RbRhTe₂ (P3̄m1, no. 164) was studied in B3LYP, where its theoretical VBM–CBM gap equals 1.45 eV.
CsKTl₂O₂ (Cm, no. 8) was studied in r2SCAN+D3(BJ), where its average volume per atom equals 25.9 Å³ per atom.
Within rVV10, Sn₃Ge₂S₁₀ (P3̄m1, no. 164) (remark: without LO-TO splitting) is found to have a top zone-centre optical mode of 348 cm^-1.
D019 Fe3Sn (P63/mmc) (-0.5% uniaxial strain along [1-100]) was studied in BLYP, where its total magnetic moment per atom equals 1.77 Bohr magnetons per atom. As measured, unstrained Fe3Sn (P63/mmc) has a saturation moment per atom of 1.7 μB (single crystal, 2 K, SQUID magnetometry).
Within WC, WNi₂ (Cmcm, no. 63) is found to have an electronic density of states near the Fermi level (within about 0.2 eV) of 0.453 states/eV per atom.
Au2Sb (Fm-3m) was studied in HSE, where its formation enthalpy equals 0.09 eV per atom.
Sc3N2 (R-3m) was studied in vdW-DF-C09, where its theoretical VBM–CBM gap equals 0.00 eV.
Within r2SCAN+D3(BJ)-ATM, BaMgBO3F (P-6) is found to have an ε(0) of 8.2.
Within HSE, Zn4Se2STe (I-42m) (remark: doubtful: it includes the strain energy of another functional's geometry) is found to have an E_mix (ref. Zn₄Se₃Te and Zn₄S₃Te, both I4̄2m) of -2.052 meV/atom.
Nb₆RhNi (Pm3̄, no. 200) was studied in MACE-MPA-0 (machine-learned potential), where its average volume per atom equals 16.8 Å³ per atom.
KCoSe₂ (R3m, no. 160) was studied in PET-OMat-S (machine-learned potential), where its average volume per atom equals 21.8 Å³ per atom.
Be₃Mg₃S₅Te (P3m1, no. 156) was studied in r²SCAN (remark: without LO-TO splitting), where its top zone-centre optical mode equals 624 cm^-1.
Within PET-OMat-S (machine-learned potential), Sc₄C₂SbP (P6̄m2, no. 187) is found to have a lowest optical-branch frequency at the BZ center (negative for an imaginary mode) of 59.61 cm^-1.
Within PET-OMat-S (machine-learned potential), SrCdBiF (P4/nmm) (+2% uniaxial strain along [110]) is found to have a strain energy per atom of 1.004 meV/atom and an axial stress under uniaxial loading (tensile positive) of 0.625 GPa.
Within HSE, Cd₂Si₂AsP₃ (C2, no. 5) is found to have a lowest optical-branch frequency at the BZ center (negative for an imaginary mode) of 65.30 cm^-1.
Within r²SCAN, Ag2CuAl3 (P-3m1) is found to have a density ρ of 6.543 g/cm^3, a ⟨d_NN⟩ of 2.655 Å, a lattice parameter a of 4.424 Å, a length of lattice vector c of 5.394 Å and an average distance from the Ag site to its 8 nearest neighbors of 2.719 Å.
MnSb₂ (I4/mcm, no. 140) was studied in PBEsol+DMFT, where its largest long-lived d-shell local moment in the paramagnetic state equals 3.218 μB and its largest instantaneous d-shell magnetic moment equals 3.446 μB.
Zn₄CdS₃Se₂ (I4mm, no. 107) was studied in SevenNet-0 (machine-learned potential), where its lowest optical-branch frequency at the BZ center (negative for an imaginary mode) equals 27.61 cm^-1.
Within r²SCAN, Cd₅Hg₃S₈ (P3m1, no. 156) (-3% biaxial strain in the (0001) plane, other dimensions held) (remark: without LO-TO splitting) is found to have a top zone-centre optical mode of 321 cm^-1.
NaSr₂AcTe₂Se₂ (P2/m, no. 10) (+3% uniaxial strain along [010], other dimensions held) was studied in GGA-PBEsol (remark: doubtful), where its mean electronic dielectric constant ε_∞ equals 6.041 and its directionally averaged long-wavelength refractive index equals 2.458.
Within N12, W₂Co (I4/mcm, no. 140) (remark: without LO-TO splitting) is found to have a top zone-centre optical mode of 333 cm^-1.
Within SevenNet-l3i5 (machine-learned potential), CaAuF₅ (P1̄, no. 2) (remark: without LO-TO splitting) is found to have a top zone-centre optical mode of 565 cm^-1.
Within r²SCAN, InPdAu6 (I4/mmm) is found to have a density ρ of 16.63 g/cm^3, a ⟨d_NN⟩ of 2.870 Å, a lattice parameter a of 4.057 Å, a length of lattice vector c of 17.02 Å and an average distance from the In site to its 12 nearest neighbors of 2.906 Å.
Al₂O₃ (R3m, no. 160) (+2.4% biaxial strain in the (10-10) plane, other dimensions held) was studied in GGA-PBEsol, where its strain energy per atom equals 15.00 meV/atom and its mean in-plane stress σ_∥ (positive = tensile) equals 10.50 GPa.